Computed values

When C₁₈H₁₂N₄ [P1̄] (-1.5% biaxial strain in the (001) plane) is calculated with non-SCC DFTB+LJ (tight binding) (remark: doubtful), the hole mass (harmonic mean over directions) is 4.187 m_e.
We ran r2SCAN meta-GGA on ordered Ba₀.₅Sr₀.₅GaF₅ [Imm2] (remark: doubtful) and found that its hole mass (harmonic mean over directions) is 4.181 m_e.
We ran r2SCAN meta-GGA on YPdAu4 [F-43m] and found that its volume is 19.1 Å³/atom.
We ran HSE06 hybrid DFT on stannite-type Cu₂ZnGeTe₄ and found that its theoretical band gap is 0.39 eV.
When lithium calcium magnesium chloride (Li₂CaMgCl₆) [R3] is calculated with DFT (PBEsol), the lowest optical phonon at the zone centre (negative if imaginary) is 92.37 cm⁻¹.
When magnesium molybdenum nitride (Mg₃MoN₄) [Pmn2₁] (+0.75% biaxial strain in the (010) plane) is calculated with HSE06 hybrid DFT (remark: doubtful), the hole mass (harmonic mean over directions) is 1.594 m_e.
When ordered Hf₀.₅Ti₂.₅C₂ [P3m1] (at 12 GPa) is calculated with PET-OMat-S (machine-learned potential), the volume is 12.0 Å³/atom.
We ran PET-MAD-S 1.6 (machine-learned potential) on ordered Mg₂Cd₀.₅Hg₀.₅BeSe₄ [Pm] and found that its volume is 24.7 Å³/atom.
When strontium iron molybdenum selenide (Sr₂FeMoSe₆) [Fm3̄m] is calculated with DFT (PBEsol), the net magnetic moment is 0.46 μB/atom.
When magnesium cadmium zinc oxide (Mg₃CdZn₃O₇) [R3m] (+1.2% biaxial strain in the (0001) plane) is calculated with DFT (PBEsol), the hole mass (harmonic mean over directions) is 0.600 m_e, the energy relative to the unstrained cell is 2.301 meV/atom and the mean in-plane stress, positive in tension is 2.622 GPa.
We ran PET-OMat-S (machine-learned potential) on intermetallic Nb₆Ti₇ [R3̄m] (remark: without LO-TO splitting) and found that its highest zone-center phonon frequency is 358 cm-1.
We ran HSE06 hybrid DFT on intermetallic Cd₆Au [R3̄] and found that its volume is 21.2 Å³/atom.
We ran r2SCAN meta-GGA on iron mononitride [I4/mmm] and found that its transverse speed of sound in a polycrystal is 3.436 km/s and its elastic Debye temperature is 552.7 K.
When Li₄OBr₂ [I4/mmm] (+2% biaxial strain in the (110) plane) is calculated with revTPSS, the volume is 14.9 Å³/atom.
When trigonal potassium hexafluorogermanate is calculated with MACE-MPA-0 (machine-learned potential), the volume is 15.2 Å³/atom. In experiments on it, the volume is 14.13 Å³/atom (diffraction).
We ran r2SCAN meta-GGA on intermetallic Lu₂ZnNi₂ [Immm] and found that its elastic Debye temperature is 264.3 K.
We ran r2SCAN meta-GGA on intermetallic Ca₅Ag₄Al [P4/mmm] and found that its density is 4.348 g/cm³, its mean distance to the nearest neighbour is 3.190 Å, its lattice constant a is 3.632 Å, its lattice constant c is 19.08 Å and its mean distance from the Ag site to its first shell of neighbours is 3.328 Å.
We ran TM on intermetallic CoPt₃Ni₁₂ [P4/mmm] and found that its density of states within about 0.4 eV of the Fermi level is 1.279 states/eV per atom, its spin polarisation near the Fermi level is -61.80 % and its largest spin moment on one atom is 1.886 μB.
When ordered Nb₃Al₀.₅In₀.₅ [Pm3̄] is calculated with HSE03, the density of states within about 0.2 eV of the Fermi level is 1.043 states/eV per atom.
When β-brass (CuZn) [Pm3̄m] (+0.75% biaxial strain in the (111) plane) is calculated with PET-OMAD-S (machine-learned potential), the volume is 12.5 Å³/atom. Measurements on unstrained CuZn (Pm-3m) find a volume of 12.77 Å³/atom (diffraction).
We ran Stillinger-Weber (force field) on ordered Hg₀.₆Zn₀.₄S [R3m] and found that its volume is 22.9 Å³/atom.
When arsenic monosulfide [P6₃mc] is calculated with HSE06+D3(BJ) (remark: doubtful: it includes the strain energy of another functional's geometry), the energy relative to the C2/c structure is 683.3 meV/atom.
When intermetallic TaRuCoNi [Pmmm] is calculated with HISS, the density of states within about 0.2 eV of the Fermi level is 0.230 states/eV per atom, the spin polarisation near the Fermi level is -47.35 % and the largest spin moment on one atom is 1.827 μB.
When intermetallic Mn₅Au₇ [C2/m] is calculated with DFT (PBEsol), the density of states within about 0.4 eV of the Fermi level is 0.614 states/eV per atom, the spin polarisation near the Fermi level is -50.40 % and the largest spin moment on one atom is 3.816 μB.